Calculated properties

Crystal & Symmetry & System & Method & Remark & Result & expt. \\
\hline
β-tridymite silicon dioxide & #194 & biaxially strained by -1% in the (11$\bar{2}$0) plane & PBE & doubtful & harmonic mean of the directional hole effective masses 1.490 m_e; strain energy per atom 2.548 meV atom⁻¹ & - \\
CaCu5-type lanthanum pentanickel & #191 & P = 8 GPa & WC & doubtful: the smearing may have much effect on the result & largest local magnetic moment (spin contribution) 0.000 Bohr magnetons & - \\
ordered Sc$_{0.5}$Ga$_{0.5}$BN$_{2}$ & #111 & under uniaxial strain of +1.6% in the [110] direction, other dimensions fixed & PBEsol & - & average nearest-neighbor distance 1.735 angstrom; minimum first-shell coordination distance d$_{min}$ of N 1.644 angstrom; longest N–X distance (X = first-shell neighbor) 1.668 angstrom & - \\
SiNb$_{2}$N$_{3}$ & #164 & biaxially strained by -2.4% in the (0001) plane & SevenNet-l3i5 (machine-learned potential) & - & V/N 9 A^3/atom & - \\
SnGe5N8 & R-3m & - & MACE-MPA-0 (machine-learned potential) & - & K$_{0}$ 193 GPa & - \\
InCdScO$_{4}$ & #160 & - & SevenNet-0 (machine-learned potential) & - & V/N 14 A^3/atom & - \\
Gd6Os7Al16 & Fm-3m & - & PBE+U & - & theoretical E$_{g}$ sampled on the k-grid (possibly larger than the full-zone gap, set to 0 when less than 0.1 eV) 0.00 eV & - \\
ZnSnO$_{3}$ (zinc metastannate) & #12 & - & PBE & doubtful: the differences between the cells may be largely numerical noise or rounding & average electron effective mass 0.16 m_e & - \\
rhombohedral potassium niobium oxide & - & -2% [0001] uniaxial strain & LDA (VWN) & - & theoretical smallest direct gap 3.189 eV & - \\
Co$_{3}$Sb$_{4}$O$_{6}$F$_{6}$ & #217 & - & PBE+U & - & V/N 15 A^3/atom & volume 14.38 Å³/atom (293 K, diffraction) \\
CaCu$_{3}$Ru$_{4}$O$_{12}$ (calcium copper ruthenate) & #204 & - & LDA+U & - & DOS near E$_{F}$ (about ±0.4 eV) 0.786 states/eV per atom; spin polarization P close to the Fermi level 14.87 %; largest local magnetic moment (spin contribution) 0.305 Bohr magnetons & - \\
ordered In$_{0.5}$Ga$_{0.5}$P$_{0.5}$As$_{0.5}$ & #115 & - & GFN1-xTB (tight binding) & - & V/N 25 A^3/atom & - \\